Formula	Space group	Case	Functional	Remark	Result	measured
Zr5NiZn4	P4/mmm	(101) surface, 9.6 Å film	HSE	-	computed energy gap 0.0 eV	-
ordered Mg1.5Zn0.5AgF5	Cm, #8	-	N12-SX	-	computed energy gap 3.8 eV	-
LaRu2P2	I4/mmm, #139	(101) surface, 11.3 Å thick	vdW-DF-cx	doubtful: it includes the strain energy of another functional's geometry	γ_surf 2.0 J/m²	-
CuIn3	P21/m, #11	(010) surface, 15.8 Å thick	HSEsol	-	work function φ 4.2 eV	-
Ti3InN	Pm-3m	Rh substituting for In, 1 in 8	r²SCAN	doubtful	energy of substitution -1.3 eV	-
WAlN2	P3m1, #156	neutral vacant Al site (site 1 of 2), 32-atom supercell, referenced to the pure elements	PET-OMat-S (machine-learned potential)	-	defect formation enthalpy ΔHf 4.8 eV	-
CoCuAl	F-43m, #216	Cd at the Cu position, 1 out of 16	r²SCAN	-	near-Fermi-level density of states (DOS, window half-width ≈ 0.4 eV) 0.503 states/eV per atom; spin polarization ratio near the Fermi energy -25.25 %; net μ_spin per cell 28.41 μ_B; largest local spin magnetic moment μ_spin 1.849 μ_B	-
Pb2AsI	R3m, #160	neutral interstitial H atom, 28 atoms/cell	r²SCAN	-	greatest distance moved by any host atom 0.341 angstrom	-
ordered Ba0.5Sr0.5MgBi2	I4mm, #107	(100) surface, 6.9 Å thick	GGA-PBEsol	-	γ_surf 0.7 J/m²	-
ordered PdPtNi2Si1.5Ge0.5	Pm, #6	-	GGA-PBEsol	-	enthalpy of formation -0.7 eV atom⁻¹	-
TaMo2S3Se3	Cm, #8	two-dimensional crystal, 1L	HISS	-	computed energy gap 0.0 eV	-
VCrIr6	P-6m2, #187	Pd at the Ir position (site 2 of 2), 1 out of 18	r2SCAN+rVV10	-	energy of substitution 0.8 eV	-
Ti6GaC	R-3	-	HSE	-	near-Fermi-level density of states (DOS, window half-width ≈ 0.4 eV) 0.565 states/eV per atom	-
Ti3TaCoAl5	P4mm, #99	(110) surface, 7.9 Å thick	GGA-PBEsol	-	γ_surf 2.0 J/m²	-
cadmoselite (CdSe)	-	(10-10) surface, 7.5 Å thick	GGA-PBEsol	-	E_vac − E_CBM 4.4 eV	CdSe (P63mc): electron affinity 4.87 eV (photoemission ionisation energy minus band gap)
ScBi2AlO6	P21/c, #14	(010) surface, 5.6 Å thick	GGA-PBEsol	-	E_vac − E_CBM 3.1 eV	-
InSnSb	R3m, #160	(11-20) surface, 8.5 Å thick	r2SCAN+SOC	-	work function φ 4.4 eV	-
Ga4N3As	Cm	(010) surface, 8.4 Å film	r2SCAN+SOC	-	IP 5.1 eV	-
In4Al2N5As	Cm, #8	Si at the Al position (4-fold site), 1 out of 6	HISS	-	near-Fermi-level density of states (DOS, window half-width ≈ 0.4 eV) 0.060 states/eV per atom	-
YSc3Al4	Im-3m, #229	-	MN15-L	-	near-Fermi-level density of states (DOS, window half-width ≈ 0.4 eV) 0.384 states/eV per atom	-
KAuO2	Cmcm, #63	(100) surface, 4.3 Å thick	HSE	-	IP 4.5 eV	-
Hf2TiRh3	P4/mmm, #123	(101) surface, 8.8 Å thick	r2SCAN+SOC	doubtful: it includes the strain energy of another functional's geometry	γ_surf 2.2 J/m²	-
SrMg4Pd2	P42/mnm, #136	neutral vacant Pd site, 28 atoms/cell	SG4	-	near-Fermi-level density of states (DOS, window half-width ≈ 0.4 eV) 0.451 states/eV per atom	-
LaTeSe2O	P4/nmm	(100) surface, 6.2 Å film	BEEF-vdW	-	near-Fermi-level density of states (DOS, window half-width ≈ 0.2 eV) 0.486 states/eV per atom	-
TiCuGeSi	P4/nmm, #129	neutral antisite Cu on the Si sublattice, 32 atoms/cell	r²SCAN	-	average outward displacement of the defect's nearest neighbors 0.021 angstrom; greatest distance moved by any host atom 0.082 angstrom	-
BaScCuTe3	P21/m, #11	(001) surface, 9.2 Å thick	r²SCAN	-	γ_surf 0.3 J/m²	-
AuCuSn2	R-3, #148	-	HSE12s	-	computed energy gap 0.0 eV	-
ordered Ba0.5Sr0.5F	-	slab model of the (11-20) surface, thickness ≈ 9 Å, indices referred to the ordered cell	GGA-PBEsol	-	a-axis length 7.058 angstrom; b-axis lattice constant 7.599 angstrom; average distance from each atom to its closest neighbor 2.426 angstrom; thickness excluding van der Waals radii 6.652 angstrom	-
In2AlAs3	Imm2, #44	(010) surface, 6.3 Å thick	PET-OMat-S (machine-learned potential)	-	γ_surf 0.5 J/m²	-
RbK2Bi	P-6m2	(11-20) surface, 9.3 Å film	WC	doubtful	work function φ 1.8 eV	-
Be6Nb8V	P4/mbm, #127	middle dopant pair	HSE	-	near-Fermi-level density of states (DOS, window half-width ≈ 0.4 eV) 0.780 states/eV per atom	-
ordered Mg0.25Zn0.75O	C2/m, #12	-	r²SCAN	-	enthalpy of formation -1.9 eV atom⁻¹	-